According to AM05, anti-CdCl2-type Cs$_2$O has a volume of 36 Å³/atom. When it is measured, the volume is 33.10 Å³/atom (diffraction). According to DFT (PBE), Ga2AsSb in P3m1 has a volume of 27 Å³/atom. According to SevenNet-l3i5 (machine-learned potential), InAg2AsO4 in I-42m has a volume of 17 Å³/atom. According to r2SCAN meta-GGA, Ti2MoVSi4 in Pmmm has a volume of 14 Å³/atom.